r2SCAN+rVV10 run on graphite (C) (#194) finished: V/N = 8.7 Å^3/atom [experimental value: volume = 8.82 Å³/atom (diffraction)]
DFT (PBE) run on CdCsF2I (#47) finished: enthalpy of formation = -1.90 eV/atom
MACE-MPA-0 (machine-learned potential) run on Hf2N5Ti2W (#44) finished: enthalpy of formation = -1.44 eV/atom
DFT (PBEsol) run on tetragonal BaO3Ti, -0.5% uniaxial strain along [001] finished: softest optical mode frequency at q = 0 (negative if unstable) = -131.5 1/cm
r2SCAN+rVV10 run on 1T-PtSe2 finished: volumetric mass density = 9.196 g/cm3, mean nearest-neighbour (NN) spacing = 2.518 Å, unit-cell parameter a = 3.734 Å, lattice parameter c = 5.279 Å, mean bond length between the Se site and its 3 nearest neighbours = 2.518 Å [experimental value: density = 9.53 g/cm³, a = 3.72, c = 5.06 Å (CdI2 type (C6))]
DFT (PBEsol) run on SnSi3O8 (P3m1) finished: enthalpy of formation = -2.41 eV/atom
DFT (PBE) run on α-PbO2-type O2Ti, +1% biaxial strain in the (010) plane finished: energy difference ΔE with respect to the unstrained lattice = 2.293 meV atom⁻¹, average in-plane normal stress (+ tensile, − compressive) = 3.536 GPa
r2SCAN meta-GGA run on Si2VZr (#31) finished: D(E) averaged from about 0.2 eV below to about 0.2 eV above EF = 0.578 states/eV per atom
HSE06 hybrid DFT run on ordered AlSe0.25S0.75 (#187) finished: computed Eg = 2.05 eV
PW91 run on ordered In0.5Al0.5P0.75Sb0.25 (#38), Ima2 order finished: directionally averaged hole effective mass (harmonic mean) = 0.190 m0
HSEsol run on CaO6PbZr2 (#65) finished: computed direct gap Eg,dir = 4.093 eV
MEAM (force field) run on Fe7Ni (P-6m2) (remark: without LO-TO splitting) finished: top zone-centre optical mode = 262 1/cm
PET-OMAD-S (machine-learned potential) run on O5PV (#12), +4.5% shear strain between [010] and [100] finished: energy difference ΔE with respect to the unstrained lattice = 0.497 meV atom⁻¹, τ_shear = 0.338 GPa
PBE+U run on BNiO4Sn (#64) finished: V/N = 11.5 Å^3/atom
GW (G0W0 from LDA) run on PtSiZr (#216) finished: computed direct gap Eg,dir = 2.494 eV
HSE06@PBE run on ordered In0.75Ga0.25Se (#156), +2% biaxial strain in the (0001) plane, other dimensions held finished: computed direct gap Eg,dir = 0.533 eV
r2SCAN meta-GGA run on HfO8Ti2V (#6), +1.6% uniaxial strain along [100] finished: unit-cell parameter a = 4.688 Å, b lattice parameter = 3.036 Å, lattice parameter c = 9.161 Å, volumetric mass density = 5.771 g/cm3, mean nearest-neighbour (NN) spacing = 1.918 Å, shortest O nearest-neighbour distance = 1.799 Å
DFT (PBEsol) run on NaCl-type BrTl finished: V/N = 35.3 Å^3/atom [experimental value: BrTl (Pm-3m): volume = 31.52 Å³/atom (diffraction)]
rVV10 run on SnHgSeTe (Pm) finished: enthalpy of formation = -0.19 eV/atom
DFT (PBEsol) run on PdAuSn6Bi2 (C2) finished: mean bond length between the Pd site and its 8 nearest neighbours = 2.826 Å
DFT-LDA run on KLaO6Sn2 (#123), +1.5% biaxial strain in the (110) plane finished: computed Eg = 1.47 eV
MACE-MPA-0 (machine-learned potential) run on Ba2CoO6W (#225) finished: V/N = 14.1 Å^3/atom [experimental value: volume = 13.33 Å³/atom (diffraction)]
DFT-LDA run on WMo6CrN8 (Pm), +1% biaxial strain in the (001) plane finished: largest N–ligand distance in the first coordination shell = 2.212 Å, perpendicular strain ε⊥ along the (001) normal = -0.542 %
PET-OMAD-S+D3(BJ) (machine-learned potential) run on MgZnO2 (Cm), +1.5% biaxial strain in the (001) plane, other dimensions held finished: energy difference ΔE with respect to the unstrained lattice = 4.710 meV atom⁻¹, average in-plane normal stress (+ tensile, − compressive) = 4.194 GPa
DFT (PBEsol) run on Ca2O6SnZr (#225) finished: volumetric mass density = 4.823 g/cm3
DFT-LDA run on Cu5In3O4 (#6) finished: computed Eg = 0.00 eV
rev-vdW-DF2 run on PtSSe (#156), +3% biaxial strain in the (0001) plane, other dimensions held finished: D(E) averaged from about 0.2 eV below to about 0.2 eV above EF = 0.177 states/eV per atom, energy difference ΔE with respect to the unstrained lattice = 24.88 meV atom⁻¹, average in-plane normal stress (+ tensile, − compressive) = 6.497 GPa
PET-OMat-S+D3(BJ) (machine-learned potential) run on ordered In0.25Ga0.75N (#38), -0.5% biaxial strain in the (010) plane finished: V/N = 12.5 Å^3/atom
PW91 run on Zn2SnSiO6 (R3), -1.2% biaxial strain in the (0001) plane (remark: doubtful) finished: directionally averaged hole effective mass (harmonic mean) = 1.955 m0
GW (G0W0 from PBE) run on 2H-S2Sn (#164), -2.4% biaxial strain in the (0001) plane, other dimensions held finished: computed direct gap Eg,dir = 2.743 eV [experimental value: unstrained S2Sn (CdI2 type, P-3m1): smallest direct gap = 2.88 eV (single crystal, forbidden direct transitions, optical absorption)]
Tersoff (force field) run on Si3C5 (P-43m), -0.75% biaxial strain in the (001) plane finished: softest optical mode frequency at q = 0 (negative if unstable) = 725.6 1/cm
GFN1-xTB (tight binding) run on HfTi3O8 (C222), +2.25% uniaxial strain along [100], other dimensions held (remark: doubtful) finished: directionally averaged hole effective mass (harmonic mean) = 1.570 m0